According to GGA-PBEsol, Ti2CrSi2 (P4/mbm) has a volume of 13.8 Å³/atom.
According to r²SCAN, Rb2TeO2F4 (I4/m) has a volume of 19.2 Å³/atom.
At the r²SCAN level, HfNiRu5Zn (Amm2) shows a volume of 14.0 Å³/atom.
At the PET-OMAD-S (machine-learned potential) level, LaGa2Si2 (P-3m1) shows a volume of 21.0 Å³/atom.
When Ca2ZnN2 (I4/mmm) is measured, the volume is 16.26 Å³/atom (diffraction). At the SevenNet-l3i5 (machine-learned potential) level, Ca2ZnN2 (I4/mmm) shows a volume of 16.4 Å³/atom.
In the lab, W (Im-3m) shows a volume of 15.85 Å³/atom (298 K, diffraction). According to HSE, body-centered cubic W has a volume of 15.8 Å³/atom.
At the MACE-MPA-0 (machine-learned potential) level, W2PdPt5 (C222) shows a volume of 15.5 Å³/atom.
According to PET-MAD-S 1.6 (machine-learned potential), Sn2Ge8Se3S3Te4 (Amm2) has a volume of 25.3 Å³/atom.
According to MACE-MPA-0 (machine-learned potential), Sc3Hf3MnSe2 (P-62m) (remark: doubtful: it relaxed to a cell whose proportions differ from the given one's by over 8%) has a volume of 19.5 Å³/atom.
At the SevenNet-l3i5+D3(BJ) (machine-learned potential) level, InSbS3 (C2/m) shows a volume of 23.6 Å³/atom.
At the HSE level, Rb2MoO2S2 (C2/c) shows a volume of 27.0 Å³/atom.
According to PET-MAD-S 1.6 (machine-learned potential), Lu2Pt10AsP (I4/mmm) has a volume of 16.4 Å³/atom.
At the rev-vdW-DF2 level, InSnCrF6 (P3) shows a volume of 16.0 Å³/atom.
At the MACE-MPA-0 (machine-learned potential) level, RuNiCu (Imm2) shows a volume of 12.3 Å³/atom.
At the r²SCAN level, VMoP2 (P-3m1) shows a volume of 13.8 Å³/atom.
According to MACE-MPA-0 (machine-learned potential), WNbVCrC3 (Pm) has a volume of 10.7 Å³/atom.
According to GGA-PBEsol, InGaAl8As8Sb2 (Pm) has a volume of 24.6 Å³/atom.
Measurements on Sc2Te3 (Fddd) find a volume of 29.41 Å³/atom (298 K, diffraction). According to SevenNet-l3i5+D3(BJ) (machine-learned potential), Sc2Te3 (R-3c) has a volume of 29.2 Å³/atom.
At the PET-OMat-S+D3(BJ) (machine-learned potential) level, Cs4Na2Li2TeSe3 (Fmm2) shows a volume of 32.2 Å³/atom.
According to GGA-PBEsol, NbCu2 (Immm) (remark: doubtful: it relaxed to a cell whose proportions differ from the given one's by over 8%) has a volume of 13.5 Å³/atom.
According to r²SCAN, Sr2AlBiO6 (I4/m) has a volume of 12.5 Å³/atom.
According to r²SCAN, TaNbRu2 (P4/mmm) has a volume of 15.8 Å³/atom.
According to r²SCAN, Y8ON5 (Cmmm) has a volume of 16.8 Å³/atom.
According to HSE, Ba2Ni2Si3Ge (Pm) has a volume of 20.6 Å³/atom.